First-principles data

Compound; Symmetry; Case; Method; Remark; Result; experimental value
scheelite-type CaMoO4; I41/a; Zr substituting for Ca, 1 in 4; HSE06; -; "computed widest DOS gap near the Fermi level EF 2.810 eV; computed HOMO-LUMO gap 1.310 eV; M_tot per cell 2 μB"; undoped CaMoO4 (I41/a): band gap = 3.87 eV (powder, optical band gap)
TlI3; Pnma; -; r²SCAN; -; E_form -0.6 eV/atom; -
orthorhombic Sc5PBi4; Immm, no. 71; -; r²SCAN; -; density of states within about 0.4 eV of the Fermi energy 0.205 states/eV per atom; -
clinopyroxene magnesium metagermanate; C2/c, no. 15; substitutional molybdenum on the magnesium site (MoMg) (site 2 of 2), 8.33% Mo; r2SCANh; doubtful: the moment doesn't fit the electron count, so bands are partly filled on this k-mesh; "computed widest DOS gap near the Fermi level EF 1.856 eV; computed HOMO-LUMO gap 0.000 eV; M_tot per cell 2.5 μB; maximum spin magnetic moment on a single atom 1.916 μB"; undoped MgGeO3 (Pbca): optical gap = 5.68 eV (polycrystal, 295 K, diffuse reflectance)
Rh4Ni5; -; (100) film, about 8 Å thick ({110} on the underlying cubic axes); GGA-PBEsol; -; magnetic moment 0.6 Bohr magnetons per atom; -
HfSb; P213; -; r2SCAN+SOC; -; density of states within about 0.4 eV of the Fermi energy 0.378 states/eV per atom; -
hexagonal intermetallic Ti2ZnAl3; P63/mmc, no. 194; (10-10)-oriented surface, 8.9 Å film; r²SCAN; -; "mean nearest-neighbor separation 2.621 Å; slab thickness between the outermost nuclei 7.880 Å; shortest interatomic distance 2.401 Å"; -
Pb7S3Se4; C2/m; -; PET-OMAD-S (machine-learned potential); -; E_form -0.5 eV/atom; -
Sn3Se2S4; P-1; sheet, 2 layers; LDA; -; computed E_gap 1.1 eV; -
monoclinic Ag3Pd3CaSr2Ba3; C2, no. 5; -; LDA; doubtful: it includes the strain energy of another functional's geometry; energy relative to the composition-weighted average of BaSrPdAg and BaCaPdAg in their Amm2 forms 1.285 meV atom⁻¹; -
monoclinic manganese tin sulfide Mn2SnS6; C2/m, no. 12; free-standing 2D crystal, 1 layer; v2-sregTM; -; maximum spin magnetic moment on a single atom 2.955 μB; -
monoclinic copper hafnium sulfide Cu2HfS3; P21/m, no. 11; -; SevenNet-l3i5 (machine-learned potential); without LO-TO splitting; ω_max(Γ) 373 cm-1; -
Nb4SiBi2; I4/mcm; (100) surface, 10.5 Å film; GAM; -; density of states within about 0.2 eV of the Fermi energy 0.780 states/eV per atom; -
Pt5NiGe4; Amm2; -; GGA-PBEsol; without LO-TO splitting; ω_max(Γ) 267 cm-1; -
cubic intermetallic CaLaZnIn; F-43m, no. 216; substitutional lead on the indium site (PbIn), 1 in 8; SevenNet-0 (machine-learned potential); -; substitution energy E_sub -0.4 eV; -
monoclinic SnSTe; P21/c, no. 14; -; r2SCAN+D3(BJ); doubtful: two programs disagree under rev-vdW-DF2; a-axis length 7.414 Å; -
Mg5Zn4; I4/mmm; (100) surface, 13.1 Å film; BEEF-vdW; -; workfunction 3.8 eV; -
orthorhombic intermetallic Ru2AgCu3; Amm2, no. 38; -; r²SCAN; -; θD^el 282.3 K; -
triclinic intermetallic Ti5Cu2Al3; P-1, no. 2; -; r²SCAN; -; "a-axis length 2.853 Å; cell length b 4.810 Å; c 11.25 Å"; -
fcc platinum; -; (001)-oriented surface, 9.8 Å film; TM; -; specific surface energy 2.5 J m⁻²; Pt (Fm-3m): mean surface energy = 2.28 J/m² (at the melting point)
orthorhombic Hf2N2Se; Immm, no. 71; (010)-oriented surface, 12.3 Å film; HSE06; -; computed Eg (direct) 3.321 eV; -
monoclinic tin germanide Sn2Ge5; Cm, no. 8; substitutional phosphorus on the germanium site (PGe) (site 3 of 10), 1 in 30; r²SCAN; -; density of states within about 0.4 eV of the Fermi energy 0.121 states/eV per atom; -
orthorhombic BaAsF; Cmcm, no. 63; -; MS-PBEl; doubtful: it includes the strain energy of another functional's geometry; E_form -2.4 eV/atom; -
cubic europium ruthenium hydride Eu2RuH6; Fm-3m, no. 225; (110)-oriented surface, 5.2 Å film; HSE06; -; maximum spin magnetic moment on a single atom 6.841 μB; -